First-principles data

Q: What does HSE06@PBE give for InAl₂As₃ (Imm2, #44) (under uniaxial strain of +2% in the [001] direction)?
A: The calculated smallest valence-to-conduction band gap at the same k-point is 1.710 eV.

Task: estimate the HSE06 result for Ge₃SSeTe (Cm, #8).
Answer: calculated smallest valence-to-conduction band gap at the same k-point 0.651 eV

Task: estimate the LDA result for In2Au4SbBi (Fmmm) (remark: doubtful: it includes the strain energy of another functional's geometry).
Answer: E_form -0.11 eV/atom

Task: estimate the optB88-vdW result for Mn₂CrGeS₆ (R3, #146) (under uniaxial strain of +3% in the [0001] direction).
Answer: net spin moment 0.60 μ_B/atom

As measured, C6H6O7 (P212121) at ambient pressure has a volume of 9.64 Å³/atom (292 K, diffraction).
Q: What does r2SCAN+D3(BJ) give for C₆H₆O₇ (P2₁2₁2₁, #19) (at a pressure of 2 GPa)?
A: The volume is 8.5 Å3/atom.

Task: estimate the LDA result for TiVN₂ (R-3m, #166) (-2.25% (0001) biaxial strain).
Answer: calculated bandgap 0.00 eV

Task: estimate the r2SCAN-L result for BaCu2As2 (P4/nmm) (remark: doubtful: it includes the strain energy of another functional's geometry).
Answer: E_form -0.57 eV/atom

Q: What does SG4 give for niobium diphosphide (C2/m, #12) (-1% (010) biaxial strain)?
A: The volume is 15.2 Å3/atom.